First-principles data

| Formula | Space group | System | Theory | Remark | Result | measured |
|---|---|---|---|---|---|---|
| rock-salt GaN | #225 | - | r2SCAN | - | mean atomic volume 9.5 Å3/atom | GaN (P63mc): volume 11.52 Å³/atom (diffraction) |
| pyrite FeS2 | Pa-3 | (001) surface, 10.6 Å film | LDA | doubtful | VBM depth below vacuum 5.25 eV | - |
| NbMo | Cmmm | (100) surface, 4.8 Å film | PBEsol | - | density of states within about 0.2 eV of the Fermi energy 1.405 states/eV per atom | - |
| rhombohedral Al4C3 | R-3m | neutral Al vacancy (site 1 of 2), 28-atom cell | PBEsol | - | mean outward relaxation of the nearest neighbours around the defect 0.121 Å; displacement d_max of the most displaced host atom 0.136 Å | - |
| monoclinic ZnSn2O3 | #11 | - | PBE+D3 | - | calculated energy gap 0.85 eV | - |
| NiNbO4 | P2/c | - | HSE06 | - | calculated energy gap 1.61 eV | - |
| tetragonal MoWTa (100) surface | #107 | film 9.5 angstroms in thickness | LDA | doubtful: it includes the strain energy of another functional's geometry | specific surface energy 4.07 J m⁻² | - |
| trigonal Ge2PbC3 | #156 | neutral O interstitial (O(i)), 24-atom host supercell | r2SCAN | - | displacement d_max of the most displaced host atom 0.404 Å | - |
| trigonal MoSSe | #156 | - | LDA | - | calculated energy gap 0.34 eV | MoSSe (P3m1): optical gap 1.78 eV (film, 1 layer, 0 K, photoluminescence of the neutral exciton) |
| SnO2 | P3221 | (0001) surface, 8.5 Å film | HSE06@PBE | - | electron affinity χ 5.62 eV | SnO2 (P42/mnm): electron affinity 4.45 eV |
| cubic MoO3 | - | - | PBEsol | - | ν (Hill average) 0.278; longitudinal acoustic velocity (polycrystalline average) 9.332 km s⁻¹; polycrystalline shear wave velocity 5.178 km s⁻¹; Debye temperature from elastic constants 719.5 K | MoO3 (Pnma): Debye temperature 340 K (calorimetric, specific heat) |
| tetragonal RhO2 | #136 | N replacing O (NO), site fraction 1/16 | optB88-vdW | - | density of states within about 0.4 eV of the Fermi energy 0.539 states/eV per atom | - |
| cubic CaF2 | #225 | - | PBE | - | calculated max. energy gap near EF 7.365 eV; calculated gap between the highest occupied and lowest unoccupied levels 7.365 eV | band gap 12.0 eV (fluorite) |
| Sn3SSe5 | - | sheet | HSEsol | doubtful | electron affinity χ 4.96 eV | - |
| orthorhombic Zn2Pt2InMg | #44 | - | r2SCAN | doubtful: it includes the strain energy of another functional's geometry | MgPtZn–InPtZn mixing energy (Imma endmembers as reference) -39.47 meV/atom | - |
| rhombohedral Sb2Se3 | - | sheet, N = 2 layers | HSE06 | doubtful: the step to a band edge, which was taken from another method's bands, may not hold here | electron affinity χ 4.83 eV | Sb2Se3 (Pnma): electron affinity 4.15 eV |
| Y4AgHg2In | R-3m | (11-20) surface, 5.2 Å film | r2SCAN+rVV10 | doubtful | density of states within about 0.2 eV of the Fermi energy 1.135 states/eV per atom | - |
| orthorhombic ZnTe | #44 | neutral Zn-site vacancy (VZn), (110)-oriented, in-plane biaxial strain of -3%, supercell size 32 atoms | PBE | - | calculated max. energy gap near EF 1.161 eV; calculated gap between the highest occupied and lowest unoccupied levels 0.000 eV | undoped ZnTe (zincblende, F-43m): band gap 2.3 eV |
| cubic Ag2Na | #227 | neutral Na-site vacancy (VNa), 24-atom host supercell | PBEsol | - | density of states within about 0.4 eV of the Fermi energy 0.272 states/eV per atom | - |
| trigonal HfOTe (11-20) surface | #156 | film 7.1 angstroms in thickness | r2SCAN | - | electron affinity χ 4.12 eV | - |
| orthorhombic In4P3Sb | #38 | neutral P-on-Sb antisite (PSb), vs. pure elements, 32 atoms/cell | MACE-MPA-0 (machine-learned potential) | - | E_f -0.54 eV | - |
| NbOI2 | C2 | sheet, 2 layers | LDA | doubtful | energy of cleavage 0.23 J m⁻² | - |
| luzonite-type In3GaAs4 | P-43m | - | B3LYP | - | calculated energy gap 0.91 eV | In0.75Ga0.25As (alloy, F-43m): band gap 0.57 eV (12 K, band-to-band photoluminescence peak) |
| wurtzite AlP (10-10) surface | #186 | film 6.7 angstroms in thickness | PBE | - | specific surface energy 0.77 J m⁻² | - |